DFT results

A15 IrV3 was studied in OFR2, where its longitudinal sound velocity equals 6.38 km s⁻¹, its S-wave velocity VS equals 3.52 km s⁻¹ and its θD equals 491 K. Experiment gives it a Debye temperature of 460 K (calorimetric, specific heat).

Within BLYP, AlB2-type MgB2 (P6/mmm) is found to have a longitudinal sound velocity of 10.5 km s⁻¹, a S-wave velocity VS of 6.46 km s⁻¹ and a θD of 958 K. When it is measured, the Debye temperature is 750 K (calorimetric, from zero-field background analysis, specific heat).

Within SCAN, hexagonal AlCe3 is found to have a longitudinal sound velocity of 3.12 km s⁻¹, a S-wave velocity VS of 1.78 km s⁻¹ and a θD of 194 K.

Within AM05, half-Heusler CoTiSb is found to have a longitudinal sound velocity of 5.88 km s⁻¹, a S-wave velocity VS of 3.27 km s⁻¹ and a θD of 427 K. As measured, it has a longitudinal speed of sound of 5.691 km/s (half-Heusler, ceramic), a transverse speed of sound of 3.237 km/s and a Debye temperature of 417 K (half-Heusler, from elastic constants, sound velocity measurement).

Ni2LuB2C (I4/mmm) was studied in RPBE, where its longitudinal sound velocity equals 5.74 km s⁻¹, its S-wave velocity VS equals 2.94 km s⁻¹ and its θD equals 438 K. Experimentally, Ni2LuB2C (I4/mmm) has a Debye temperature of 360 K (calorimetric, specific heat).

type-I clathrate K4Si23 was studied in r2SCAN+D4, where its longitudinal sound velocity equals 8.15 km s⁻¹, its S-wave velocity VS equals 4.96 km s⁻¹ and its θD equals 601 K. Measurements on it find a Debye temperature of 577 K (type-I clathrate).

Within vdW-DF3-opt2, YAG (Al5Y3O12) is found to have a longitudinal sound velocity of 8.43 km s⁻¹, a S-wave velocity VS of 4.85 km s⁻¹ and a θD of 724 K. Experiment gives it a longitudinal speed of sound of 8.52 km/s (garnet, 298 K, zero-pressure intercept of fit to high-pressure data, sideband fluorescence), a transverse speed of sound of 4.94 km/s (garnet, 298 K, zero-pressure intercept of fit to high-pressure data, sideband fluorescence) and a Debye temperature of 754 K (cubic, single crystal).

Within DFT (LDA), Ni3S2 (R32) is found to have a longitudinal sound velocity of 6.31 km s⁻¹, a S-wave velocity VS of 3.26 km s⁻¹ and a θD of 468 K.

Within optB86b-vdW, Al20Ti2La (Fd-3m) is found to have a longitudinal sound velocity of 7.21 km s⁻¹, a S-wave velocity VS of 4.38 km s⁻¹ and a θD of 557 K.

Within DFT (LDA), rock-salt NaF (Fm-3m) is found to have a longitudinal sound velocity of 6.04 km s⁻¹, a S-wave velocity VS of 3.51 km s⁻¹ and a θD of 510 K. Measurements on NaF (Fm-3m) find a longitudinal speed of sound of 5.666 km/s (isotropic speed), a transverse speed of sound of 3.33 km/s (isotropic speed) and a Debye temperature of 474.5 K (NaCl structure, from elastic constants, zero pressure).

Au (Fm-3m) was studied in BEEF-vdW, where its longitudinal sound velocity equals 2.80 km s⁻¹, its S-wave velocity VS equals 0.997 km s⁻¹ and its θD equals 126 K. When it is measured, the longitudinal speed of sound is 3.281 km/s (298 K), the transverse speed of sound is 1200 m/s (293 K, hard-drawn) and the Debye temperature is 165 K (fcc).

β-brass (CuZn) (Pm-3m) was studied in BEEF-vdW, where its longitudinal sound velocity equals 4.30 km s⁻¹, its S-wave velocity VS equals 2.04 km s⁻¹ and its θD equals 262 K. In experiments on it, the Debye temperature is 249 K (β' (CsCl type), Debye model fit to recoilless fraction, Mössbauer recoilless fraction).

B20 FeSi was studied in revPBE+D3, where its longitudinal sound velocity equals 8.43 km s⁻¹, its S-wave velocity VS equals 5.02 km s⁻¹ and its θD equals 756 K. When FeSi (P213) is measured, the Debye temperature is 690 K (from elastic constants, ultrasonic elastic constants).

Within rVV10, NiO (Fm-3m) is found to have a longitudinal sound velocity of 6.70 km s⁻¹, a S-wave velocity VS of 3.42 km s⁻¹ and a θD of 536 K. Experimentally, it has a longitudinal speed of sound of 6.58 km/s (298 K), a transverse speed of sound of 3.65 km/s (298 K) and a Debye temperature of 595 K (single crystal, calorimetric, low-temperature specific heat).

Within optB86b-vdW, hcp Dy (P63/mmc) is found to have a longitudinal sound velocity of 2.94 km s⁻¹, a S-wave velocity VS of 1.70 km s⁻¹ and a θD of 180 K. Measurements on it find a longitudinal speed of sound of 2960 m/s (hcp, 293 K), a transverse speed of sound of 1.733 km/s (293 K) and a Debye temperature of 160 K (hcp, 298 K, diffraction, X-ray Debye-Waller factors).

Within DFT-r2SCAN, K2NiF4-type RuSr2O4 is found to have a longitudinal sound velocity of 6.53 km s⁻¹, a S-wave velocity VS of 3.64 km s⁻¹ and a θD of 500 K. In the lab, it shows a Debye temperature of 414 K (polycrystal, calorimetric).